Computed values

Formula, Symmetry, System, measured, Functional, Remark, net magnetic moment μ [μB/atom]
Al2Co, #164, -, -, DFT (LDA), -, 0.07
FeO, I-4m2, at 3 GPa, -, MS2, -, 0.00
CrHfN2, #164, -, -, AM05, -, 0.59
NiIrMg2O6, #14, -, -, PBE+U, -, 0.08
Heusler Co2ZnGe, -, -, -, DFT-r2SCAN, -, 0.23
TiOHCl, #25, -, -, DFT-PBE, -, 0.36
Cu3SnO4, #10, external pressure of 1.5 GPa, -, WC, -, 0.12
MnCrTi2O6, R3, -, -, DFT-PBEsol, not the ground state, 0.70
Co6Fe, #166, (0001)-plane biaxial strain: -0.75%, -, DFT-PBEsol, -, 1.69
RuZrSr2O6, #123, -, -, DFT-PBEsol, not the ground state, 0.07
CaCu5-type Co5La, -, -, "net moment = 1.41 μB/atom (at 4.2 K, by magnetisation measurements)", DFT-PBEsol, -, 1.14
manganese monoxide, #166, (0001)-plane biaxial strain: -0.5%, -, DFT-PBEsol, -, 0.00
RuCoNi2, F-43m, on the lattice of MnCoNi2, -, LDA (VWN), -, 0.55
ZnMn, #221, -, -, DFT-PBE, -, 1.47
CoLi3Rb2O4, #72, -, -, DFT-r2SCAN, -, 0.00
Zr2VRu3Si3, Amm2, -, -, DFT-PBEsol, -, 0.13